ReMoW2Se8 [P3m1], -1.5% biaxial strain in the (10-10) plane; PBE+D3(BJ); c-axis length: 25.00 angstrom; ρ_calc: 9.293 g/cm^3; nearest-neighbor distance averaged over all atoms: 2.520 angstrom; minimum first-shell distance around Re: 2.516 angstrom; longest Re–neighbour distance in the first coordination sphere: 2.530 angstrom; strain along the (10-10) plane normal: 0.396 %
Nb2ZrCN2 [I4/mmm], -1.5% biaxial strain in the (110) plane; PBE; density of states N(E) averaged over approximately EF ± 0.2 eV: 0.386 states/eV per atom
ordered W0.5Mo0.5O3 [Pmm2]; PBE (remark: doubtful: the gap is so narrow that the bands may be inverted); CBM effective mass: 0.23 m_0
rock-salt carborundum [Fm-3m]; PBE (remark: without LO-TO splitting); highest-frequency Γ mode without LO–TO splitting: 403 cm^-1; vs lab value: SiC (3-layer polytype, F-43m): highest zone-centre phonon 795 cm⁻¹ (Raman)
sodium hexafluoroindate [Fm-3m]; r2SCAN (remark: doubtful); reciprocal of the direction-averaged inverse hole effective mass: 2.846 m_0
NiLi2H4 [I4/mmm]; PBE; bulk modulus B0: 31 GPa
ordered GaAs0.5Sb0.5 [P3m1]; PET-OMat-S (machine-learned potential); cell volume per atom: 26.9 Å3/atom
GaIn2Sb3 [Imm2], +0.8% uniaxial strain along [010]; PET-MAD-S 1.6 (machine-learned potential); cell volume per atom: 33.0 Å3/atom
GaLaGe [I41md]; vdW-DF-cx; E_form: -0.77 eV per atom
Cd2ZnTe3 [I-4m2]; r2SCAN; cell volume per atom: 32.7 Å3/atom
ordered Sc0.25Ga0.25Al0.5N [Pm]; PBEsol (remark: doubtful); reciprocal of the direction-averaged inverse hole effective mass: 1.504 m_0
BN [P63/mmc]; vdW-DF-cx; cell volume per atom: 8.8 Å3/atom; vs lab value: volume 9.04 Å³/atom (diffraction)